PBEsol gives Tl2PdTe3 (P-3m1) a calculated density of 8.93 g/cm3 and a D(EF) of 0.47 per eV per atom.

Boltzmann equation in r2SCAN gives PaLaN2Se (P4mm, No. 99) (temperature: 300) a Tr(κL)/3 at 300 K from DFT (r2SCAN) and the Boltzmann transport equation of 11.07 W m-1 K-1.

Measurements on HgI (I4/mmm) find a volume of 35.39 Å³/atom (diffraction). HSE06+D3 gives mercurous iodide (R-3m, No. 166) a cell volume per atom of 39.1 A^3/atom.

r²SCAN predicts that HfSiTe (P4/nmm) has a room-temperature resistivity of 16.0 micro-ohm cm.

PBEsol, harmonic predicts that Nb6CdSb (Pm-3) has a lowest zone-centre optic phonon wavenumber calculated with PBEsol (negative when imaginary) of 93 cm⁻¹, a highest Γ-point phonon frequency without LO-TO splitting (PBEsol) of 228 cm⁻¹, a min ωph(q) over cell-doubling q (PBEsol, < 0 if imaginary) of -26 cm⁻¹, a most negative imaginary-mode wavenumber calculated with the PBEsol functional (0 if none) of -26 cm⁻¹ and a highest phonon frequency calculated with PBEsol of 228 cm⁻¹.

r2SCAN+rVV10 predicts that MgPbF4 (Cmc2_1, No. 36) has a heat of formation of -3.22 eV/atom.

Experimentally, KH2PO4 (I-42d) has an electronic permittivity of 2.16 (single crystal, at 500 nm, along c, square of index near 500 nm, not long-wavelength limit). r²SCAN predicts that ferroelectric KDP (potassium dihydrogen phosphate) has a r2SCAN electronic dielectric constant of 2.28.

r²SCAN predicts that Al3Pt17Tm4 (Cm, No. 8) has a heat of formation of -1.07 eV/atom.

HSE06 gives Rb2TeI2Br4 (I4/m, No. 87) a theoretical bandgap energy of 2.22 eV.

PBEsol, at 300 K with vibrations predicts that MoLuC2 (Pnma, No. 62) has a finite-temperature volume V at 300 K (DFT-PBEsol, vibrations included) of 12.14 A^3/atom.

r2SCAN with spin-orbit coupling predicts that Ti2HfS6 (C2/m, No. 12) has an Eg (r2SCAN+SOC) of 0.50 eV.

r²SCAN predicts that GaLuSe2 (R3m, No. 160) has a cell volume per atom of 26.0 A^3/atom.

r²SCAN predicts that lithium zinc germanate (I-4m2, No. 119) has an electron band mass of 0.41 m_0.

r²SCAN gives Nb2CAs MAX phase a current spin polarization P (majority minus minority) of 0.0 %.

r²SCAN gives antifluorite magnesium plumbide a magnetization M of 0.00 Bohr magnetons per atom.

r2SCAN+rVV10 gives ordered Sr2AsBr0.5Cl0.5 (P2/m, No. 10) a highest value of the Brillouin figure n⁷p²/(ρv) of 785.2 10⁻⁹ m² s/kg, a pressure coefficient of the mean refractive index of 26.68 10⁻³ per GPa, a maximum stress-optic coefficient of 13.14 per TPa and a highest AO figure of merit for longitudinal acoustic waves of 45.7 10⁻¹⁵ s³/kg.